How well do first-principles methods describe GdBi2O4Cl (P4/mmm)?

Volume
- calculated, DFT-PBEsol: 16.59 Å³/atom
- calculated, MACE-MPA-0 (machine-learned potential): 17.61 Å³/atom
- calculated, r2SCAN+rVV10: 16.7 Å³/atom
- calculated, DFT-HSE06: 17.01 Å³/atom
- calculated, PBE0: 16.98 Å³/atom
- calculated, DFT-PBE: 17.56 Å³/atom
- calculated, DFT-r2SCAN: 17.02 Å³/atom
- measured: 16.75 Å³/atom (diffraction)

Band gap
- calculated, PBEsol+SOC: 0.73 eV
- calculated, r2SCAN+rVV10: 1.70 eV
- calculated, DFT-r2SCAN: 1.79 eV
- calculated, PBE0: 3.04 eV
- calculated, TASK: 2.17 eV
- calculated, DFT-PBE: 1.22 eV
- calculated, LDA (VWN): 0.74 eV
- calculated, DFT-HSE06: 2.35 eV
- calculated, DFT-PBEsol: 0.77 eV
- measured: 2.34 eV (powder, diffuse reflectance)

Lattice constant a
- calculated, DFT-PBEsol: 3.867 Å
- measured: 3.876 Å (diffraction)